Simulation summary

Mg5Ni2O8 (P-1); r2SCAN+U; largest atomic moment: 1.00 μB; magnetisation: 0.16 T; lead of parallel spins over the best other order: 3 meV per magnetic atom
Co2OI2 (I4/mmm); r2SCAN+U+rVV10; largest atomic moment: 2.46 μB; magnetisation: 0.00 T; lead of parallel spins over the best other order: -38 meV per magnetic atom
AgInCr4Se8 (F-43m); r2SCAN; largest atomic moment: 2.94 μB; magnetisation: 0.45 T
Co2ZrIn (Fm-3m); PBE; largest atomic moment: 0.67 μB; magnetisation: 0.20 T; size of the spin polarisation at Fermi level: 80 %; lead of parallel spins over the best other order: 1 meV per magnetic atom
MnAuZn2 (Fm-3m); r2SCAN; largest atomic moment: 4.02 μB; magnetisation: 0.80 T; size of the spin polarisation at Fermi level: 16 %; lead of parallel spins over the best other order: 43 meV per magnetic atom
Cr4PtCuAu2 (P4/mmm); PBE; largest atomic moment: 3.00 μB; magnetisation: 0.00 T; size of the spin polarisation at Fermi level: 0.0 %; lead of parallel spins over the best other order: -588 meV per magnetic atom
LuMn3Rh4 (Im-3m); r2SCAN; largest atomic moment: 3.93 μB; magnetisation: 1.30 T; size of the spin polarisation at Fermi level: 33 %; lead of parallel spins over the best other order: 16 meV per magnetic atom
BiCrO3 (Pnma); r2SCAN; largest atomic moment: 2.38 μB; magnetisation: 0.00 T; lead of parallel spins over the best other order: -39 meV per magnetic atom [expt.: BiCrO3 (C2/c): saturation moment per atom = 0.01 μB (in a saturating field, approximate weak net moment of antiferromagnet, below 120 K); BiCrO3 (monoclinic distorted perovskite, C2/c): ordered moment = 2.55 μB (powder, for Cr, neutron diffraction)]
MnPd2F6 (Pbca); r2SCAN+U; largest atomic moment: 4.21 μB; magnetisation: 0.00 T; lead of parallel spins over the best other order: -78 meV per magnetic atom
Mn2TaO6 (P42nm); r2SCAN+U; largest atomic moment: 3.28 μB; magnetisation: 0.86 T; lead of parallel spins over the best other order: 17.2 meV per magnetic atom
MnVF4 (Cmmm); PBE; largest atomic moment: 4.18 μB; magnetisation: 0.30 T; lead of parallel spins over the best other order: -38.4 meV per magnetic atom
CdMnBr4 (R-3m); r2SCAN+rVV10 (remark: the magnetic order is undecided); largest atomic moment: 4.51 μB; magnetisation: 0.00 T; lead of parallel spins over the best other order: 0.0 meV per magnetic atom
Mn2ScSbO6 (R3); r2SCAN; largest atomic moment: 4.11 μB; magnetisation: 0.00 T; lead of parallel spins over the best other order: -31 meV per magnetic atom [expt.: ordered moment = 4.62 μB (for Mn, 4 K, neutron powder diffraction)]
chalcopyrite AgFeSe2 (I-42d); HSE06; largest atomic moment: 3.73 μB; magnetisation: 0.00 T; lead of parallel spins over the best other order: -334 meV per magnetic atom
Li2O3(O2) (Cm); r2SCAN (remark: the magnetic order is undecided); largest atomic moment: 0.43 μB; magnetisation: 0.34 T; size of the spin polarisation at Fermi level: 100 %; lead of parallel spins over the best other order: 2 meV per magnetic atom
BaFe2S3 (Cmcm); r2SCAN+rVV10; largest atomic moment: 3.04 μB; magnetisation: 0.00 T; lead of parallel spins over the best other order: -195 meV per magnetic atom [expt.: ordered moment = 1.2 μB (for Fe, at 4 K, by neutron diffraction, on a powder)]